First-principles data

Compound, Symmetry, Case, Method, Remark, Result, observed
IrRuY, "Imma, orthorhombic", -, HLE17, -, D(E) averaged from about 0.2 eV below to about 0.2 eV above E_F 0.898 states/eV per atom, -
ordered Rb1.5K0.5CdPb, "Pm, monoclinic", -, PET-OMAD-S (machine-learned potential), -, bulk modulus 11 GPa, -
AlCo2Si2, "P-3m1, trigonal", -, DFT (PBEsol), -, D(E) averaged from about 0.2 eV below to about 0.2 eV above E_F 0.293 states/eV per atom; modulus of rigidity (Hill average) 106.7 GPa; Hill-averaged Young's modulus 270.3 GPa; elastic modulus C11 332.5 GPa; elastic modulus C12 99.88 GPa; elastic modulus C13 113.8 GPa, -
B6As5Sb, Pm, -1% biaxial strain in the (100) plane, TASK, -, conduction-band effective mass 0.28 m_e, -
TeZn, "P6_422, hexagonal", -, SevenNet-l3i5 (machine-learned potential), -, modulus of rigidity (Hill average) 19.59 GPa; Hill-averaged Young's modulus 51.91 GPa; elastic modulus C11 73.37 GPa; elastic modulus C12 32.25 GPa; elastic modulus C13 39.24 GPa; elastic modulus C33 76.57 GPa, "TeZn (F-43m): shear modulus 23.5 GPa, Young's modulus 61.1 GPa"
Ni5Zn, "P-62m, hexagonal", -, PET-OMat-S (machine-learned potential), -, bulk modulus 182 GPa, -
BaSi2, "P4_332, cubic", ε_biax = -1.2% in the (001) plane, DFT (r2SCAN), -, atomic volume 25.1 Å^3/atom, unstrained BaSi2 (P-3m1): volume 25.20 Å³/atom (diffraction)
hexagonal Cr2N, -, at p = 8 GPa, PBEsol+DMFT, -, largest persistent d-electron local moment in the paramagnet 0.444 μB; largest equal-time local magnetic moment of any d shell 2.041 μB; mass enhancement factor 1.513, -
CoGe3Pd2Ti3, "Amm2, orthorhombic", -, DFT (PBEsol), -, formation energy per atom -0.71 eV atom⁻¹, -
CFe2LaSi2Y, "Cm, monoclinic", [010] axis strained uniaxially by -2.4%, r2SCAN+SOC, -, D(E) averaged from about 0.2 eV below to about 0.2 eV above E_F 0.429 states/eV per atom, -
C12H12N2Te2, P-1, -, HSE06+D3, -, calculated VBM–CBM gap 2.27 eV, -
La2Mn2Al2C, C2/m, spins alternating (010) planes, DFT (PBEsol), -, ρ 5.681 g/cm^3; average distance from each atom to its closest neighbor 2.264 angstrom, -
Mo3Ir2Cu3, R32, -, DFT (PBEsol), -, formation energy per atom 0.13 eV atom⁻¹, -
Nb3CoNi2Si3, P3m1, -, LAK, "doubtful: the average over energy may be far from the value at the Fermi level itself, and can even change the other way", D(E) averaged from about 0.2 eV below to about 0.2 eV above E_F 0.411 states/eV per atom, -
Na2O, "Fd-3m, cubic", ε_biax = -1% in the (111) plane, r2SCAN0, -, calculated VBM–CBM gap 3.14 eV, -
Nb7Ni, "R-3m, rhombohedral", "[11-20] axis strained by +1%, remaining dimensions unchanged", DFT (PBEsol), -, D(E) averaged from about 0.4 eV below to about 0.4 eV above E_F 0.981 states/eV per atom; strain energy E_s 1.358 meV/atom; uniaxial stress σ (positive in tension) 2.432 GPa, -